First-principles data

Q: What does vdW-DF-cx give for orthorhombic SiO₂ (silicon(IV) oxide) [Ibam]?
A: The theoretical VBM–CBM gap is 5.86 eV.
When SiO2 (phase not stated) is measured, the band gap is 9.0 eV (indirect).

Q: What does PBEsol give for rhombohedral KNa₂Au₃SbAs [R3m]?
A: The theoretical VBM–CBM gap is 0.00 eV.

Task: estimate the PBEsol result for orthorhombic CdSiO₃ (cadmium metasilicate) [Ibam] (at the lattice parameters of ZnSiO₃).
Answer: theoretical VBM–CBM gap 2.39 eV
Experimentally, unstrained CdSiO3 (P21/c) has a band gap of 5.1 eV (powder, 10 K, synchrotron UV-VUV luminescence excitation edge).

Task: estimate the PBEsol result for orthorhombic Hg₃ZnSTe₃ [Amm2].
Answer: theoretical VBM–CBM gap 0.00 eV

Q: What does HSE06 give for tetragonal Be₂SSe [I-42d] (4 GPa)?
A: The theoretical VBM–CBM gap is 3.62 eV.

Task: estimate the HSE06 result for InGa3P2Bi2 [Pm].
Answer: theoretical VBM–CBM gap 0.00 eV

Q: What does GAM give for NiAs-type IrSn [P6₃/mmc] (6 GPa)?
A: The theoretical VBM–CBM gap is 0.00 eV.

Q: What does HSE06 give for tetragonal La₂CuGaAl₆ [P4mm]?
A: The theoretical VBM–CBM gap is 0.00 eV.

Q: What does MVS give for rhombohedral Ga₄Al₃PAs₆ [R3m] (+3% uniaxial deformation along [0001])?
A: The theoretical VBM–CBM gap is 1.91 eV.

Task: estimate the HSE06 result for rhombohedral CdZn₃O₄ [R-3m].
Answer: theoretical VBM–CBM gap 1.90 eV
Experiment gives CdZn3O4 (alloy, P63mc) a band gap of 2.46 eV (film, near-band-edge luminescence).

Task: estimate the LAK result for NaInS2 [R-3m].
Answer: theoretical VBM–CBM gap 2.61 eV
When NaInS2 (R-3m) is measured, the band gap is 2.3 eV.

Task: estimate the r²SCAN result for monoclinic InGaAs₂ [Cm] (at the lattice parameters of InGaSb₂).
Answer: theoretical VBM–CBM gap 0.00 eV
In the lab, unstrained Ga0.5In0.5As (alloy, F-43m) shows a band gap of 0.81 eV.

Task: estimate the DD-RSH-CAM result for KCuCl2 [I-42d] (+0.75% biaxial strain in the (001) plane).
Answer: theoretical VBM–CBM gap 5.27 eV

Task: estimate the HSE06 result for orthorhombic Pt₂InZn [Pmmm].
Answer: theoretical VBM–CBM gap 0.00 eV

Task: estimate the HSEsol result for tetragonal TiAgAl₂ [P4mm].
Answer: theoretical VBM–CBM gap 0.00 eV

Task: estimate the DD-PBE0 result for orthorhombic HgCdZn₂Se₄ [Pmm2].
Answer: theoretical VBM–CBM gap 1.10 eV

Task: estimate the PBEsol result for orthorhombic PdAs₂ (palladium diarsenide) [Pnnm].
Answer: theoretical VBM–CBM gap 0.00 eV

Q: What does HSE06 give for tetragonal Ba₃Lu₂O₇ [I4/mmm] ((110)-plane biaxial strain: +2%, cell clamped out of plane)?
A: The theoretical VBM–CBM gap is 0.00 eV.

Task: estimate the r²SCAN result for MgCd2HgTe4 [P-42m].
Answer: theoretical VBM–CBM gap 1.06 eV

Task: estimate the GLLB-SC result for wurtzite beryllium monosulfide ((11-20)-plane biaxial strain: +1.5%, cell clamped out of plane).
Answer: theoretical VBM–CBM gap 5.78 eV
When unstrained BeS (F-43m) is measured, the band gap is 5.5 eV.

Q: What does MS0 give for cubic Sr₂SiGeO₆ [Fm-3m]?
A: The theoretical VBM–CBM gap is 1.67 eV.

Task: estimate the HISS result for tetragonal Hf₂NbGe [P4/mmm].
Answer: theoretical VBM–CBM gap 0.00 eV

Task: estimate the PBEsol result for MnCuZn6 [P4/mmm] (+2% biaxial strain in the (001) plane, other dimensions held) (remark: doubtful: it relaxed to a cell whose proportions differ from the given one's by over 8%).
Answer: theoretical VBM–CBM gap 0.00 eV

Task: estimate the rVV10 result for orthorhombic Ca₃VN₃ [Cmcm].
Answer: theoretical VBM–CBM gap 0.70 eV